DFT results

[r2SCAN meta-GGA] CdPdPr (P-62m): plasma frequency along the a axis = 2.9 eV, ωp (E ∥ c) = 4.2 eV
[r2SCAN meta-GGA] Pd4La3Ge4 (Immm): plasma frequency ωp = 3.4 eV, rms Fermi velocity = 0.37 ×10⁶ m/s, DOS at EF summed over both spin channels = 0.70 per eV per atom, electron-phonon coupling parameter λep = 0.83, electron-phonon coupling parameter for transport = 0.89, median phonon energy weighted by α_tr²F(ω)/ω = 9.3 meV [experimental value: electron–phonon coupling constant 0.55 (polycrystal, by McMillan's formula, McMillan formula from Tc and calorimetric Debye temperature)]
[r2SCAN meta-GGA] NiHf2 (I4/mcm): plasma frequency ωp = 2.0 eV, rms Fermi velocity = 0.24 ×10⁶ m/s, DOS at EF summed over both spin channels = 0.48 per eV per atom, electron-phonon coupling parameter λep = 0.35, electron-phonon coupling parameter for transport = 0.36, median phonon energy weighted by α_tr²F(ω)/ω = 10 meV
[r2SCAN meta-GGA] In3AuSr (I4mm): plasma frequency ωp = 5.7 eV, rms Fermi velocity = 0.93 ×10⁶ m/s, DOS at EF summed over both spin channels = 0.38 per eV per atom, electron-phonon coupling parameter λep = 0.44, electron-phonon coupling parameter for transport = 0.43, median phonon energy weighted by α_tr²F(ω)/ω = 8.6 meV
[r2SCAN meta-GGA] HfCo2Si2 (I4/mmm): plasma frequency ωp = 4.5 eV, rms Fermi velocity = 0.51 ×10⁶ m/s, DOS at EF summed over both spin channels = 0.40 per eV per atom, electron-phonon coupling parameter λep = 0.22, electron-phonon coupling parameter for transport = 0.24, median phonon energy weighted by α_tr²F(ω)/ω = 19 meV
[r2SCAN meta-GGA] LaAu2Si2 (I4/mmm): plasma frequency ωp = 4.9 eV, rms Fermi velocity = 0.83 ×10⁶ m/s, DOS at EF summed over both spin channels = 0.26 per eV per atom, electron-phonon coupling parameter λep = 0.35, electron-phonon coupling parameter for transport = 0.37, median phonon energy weighted by α_tr²F(ω)/ω = 8.9 meV
[r2SCAN meta-GGA] Al2Au2Sr (P4/nmm): plasma frequency along the a axis = 5.6 eV, ωp (E ∥ c) = 3.5 eV
[r2SCAN meta-GGA] hexagonal TaSi2: plasma frequency ωp = 3.7 eV, rms Fermi velocity = 0.50 ×10⁶ m/s, DOS at EF summed over both spin channels = 0.30 per eV per atom, electron-phonon coupling parameter λep = 0.38, electron-phonon coupling parameter for transport = 0.36, median phonon energy weighted by α_tr²F(ω)/ω = 20 meV [experimental value: plasma energy 3.45 eV (optical)]